Calculated properties

crystal  space group  system  experiment  theory  remark  result
GaAlSb₂  R3m  -  -  r2SCAN  -  lowest zone-centre optic mode frequency (negative when imaginary) 41.38 cm^-1
Sr₂Au  I4/mmm  -  -  HSE06  -  elastic stiffness coefficient c33 35.56 GPa; elastic stiffness coefficient c44 9.53 GPa; Poisson's ratio (Voigt–Reuss–Hill average) 0.289; polycrystalline longitudinal sound velocity 2.560 km/s; speed of sound (shear waves, polycrystal) 1.394 km/s; elastic Debye temperature θ_D 139.3 K
Ba2ZrNbO6  Fm-3m  at 6 GPa  -  r2SCAN  -  density of states within about 0.2 eV of the Fermi energy 0.209 states/eV per atom
Au2ZnSiTe4  I-42m  -  -  vdW-DF3-opt2  without LO-TO splitting  highest-frequency Γ mode without LO–TO splitting 317 cm^-1
Hf₂WAl₃  R3̄m  -1.5% uniaxial strain along [0001]  -  r2SCAN+SOC  -  density of states within about 0.2 eV of the Fermi energy 0.573 states/eV per atom; strain energy per atom 3.048 meV atom⁻¹; uniaxial stress (tension positive) -3.816 GPa
Ba₂IrCu  R3m  at 1 GPa  -  HSE03+SOC  -  density of states within about 0.2 eV of the Fermi energy 0.402 states/eV per atom; ⟨v_F⟩ 2.529 10⁵ m/s
NaAlAsH  P6₃mc  +1% uniaxial strain along [11-20]  -  HSE06  -  calculated min. direct gap 3.317 eV
Ca₂AsPS₆  R3  -1% biaxial strain in the (0001) plane  -  HSE06+D3  -  calculated min. direct gap 3.569 eV; strain energy per atom 1.502 meV atom⁻¹; average in-plane stress (tensile positive) -0.869 GPa
InAl₄Sb₅  I4̄  -  -  evGW0@r2SCAN  -  calculated bandgap energy 1.72 eV
Zr2SSe3  P1  -  -  LDA  -  calculated bandgap energy 0.33 eV
Mg₃ZnO₄  P4/mmm  -1.5% uniaxial strain along [100]  -  r2SCAN  -  strain energy per atom 2.122 meV atom⁻¹; uniaxial stress (tension positive) -4.703 GPa
VTaO4  I41md  -  -  WC  -  total magnetic moment per atom 0.33 μB/atom
GeO₂  Ima2  +1% uniaxial strain along [100]  unstrained GeO2 (P42/mnm): volume = 9.20 Å³/atom (diffraction)  r2SCAN  -  cell volume per atom 19.1 A^3/atom
PbZn₃S₄  P4̄3m  -  -  r2SCAN  -  effective mass of electrons 0.34 mₑ
Ge₃Si₇  R3m  -  -  GFN1-xTB (tight binding)  -  m_h* (harmonic average over directions) 0.247 mₑ; isotropic shear modulus μ (Hill approximation) 42.08 GPa; Young's modulus E in the Hill approximation 107.5 GPa; elastic stiffness coefficient c11 143.6 GPa; elastic stiffness coefficient c12 52.83 GPa
ScAuO₂  P6₃/mmc  -  -  PBEsol  -  formation energy per atom -2.26 eV atom⁻¹
δ′-NbN  P6₃/mmc  at 10 GPa  NbN (hexagonal epsilon-NbN, P63/mmc) at ambient pressure: Poisson's ratio = 0.272 (ceramic, 300 K, ultrasonic interferometry), longitudinal speed of sound = 8.77 km/s (ceramic, 300 K, ultrasonic interferometry), transverse speed of sound = 4.91 km/s (ceramic, 300 K, ultrasonic interferometry)  r2SCAN  -  elastic stiffness coefficient c13 197.7 GPa; elastic stiffness coefficient c33 727.3 GPa; elastic stiffness coefficient c44 235.5 GPa; Poisson's ratio (Voigt–Reuss–Hill average) 0.245; polycrystalline longitudinal sound velocity 8.932 km/s; speed of sound (shear waves, polycrystal) 5.188 km/s
Al₃P₂As  Imm2  +1% biaxial strain in the (100) plane  -  PET-MAD-S 1.6+D3(BJ) (machine-learned potential)  -  cell volume per atom 21.3 A^3/atom
Ta₂PtAl₃  P6₃/mmc  -  -  rev-vdW-DF2  -  density of states within about 0.4 eV of the Fermi energy 0.388 states/eV per atom
V₃PdCu  Fmm2  -  -  SevenNet-0 (machine-learned potential)  -  cell volume per atom 13.4 A^3/atom
CrB-type YSi  -  -  -  PET-OMAD-S (machine-learned potential)  -  isotropic shear modulus μ (Hill approximation) 60.93 GPa; Young's modulus E in the Hill approximation 148.6 GPa; Poisson's ratio (Voigt–Reuss–Hill average) 0.219; polycrystalline longitudinal sound velocity 6.061 km/s; speed of sound (shear waves, polycrystal) 3.634 km/s; elastic Debye temperature θ_D 433.5 K
MgGa2Se4  I-4  -  -  MS1  -  cell volume per atom 25.9 A^3/atom
MgZn₂SSe₂  P3m1  -  -  RPA@r2SCAN  -  formation energy per atom -0.97 eV atom⁻¹
LiScSTe  P3m1  -  -  MACE-MPA-0 (machine-learned potential)  without LO-TO splitting  highest-frequency Γ mode without LO–TO splitting 394 cm^-1
CdHg2Se2Te  Imm2  -  -  r2SCAN  -  formation energy per atom -0.37 eV atom⁻¹
Na₂Cd₂SSe₂  C2/m  -  -  r2SCAN  -  m_h* (harmonic average over directions) 0.573 mₑ
Co₂ZrSi₂  Fmmm  -  -  SCAN  -  density of states within about 0.4 eV of the Fermi energy 0.472 states/eV per atom
TiCrRu₅Ir  Amm2  at 4 GPa  -  WC  -  density of states within about 0.2 eV of the Fermi energy 1.024 states/eV per atom
Pb₂LaS₃  P3̄m1  -  -  PET-OMat-S (machine-learned potential)  without LO-TO splitting  highest-frequency Γ mode without LO–TO splitting 201 cm^-1
Ti₂Pd₃  C2/m  -  -  SOGGA  -  calculated bandgap energy 0.00 eV
MnP-type NiGe  -  -  -  HISS  -  calculated bandgap energy 0.00 eV
InBiTe₂  C2/m  -  -  PBEsol  -  bulk modulus 31 GPa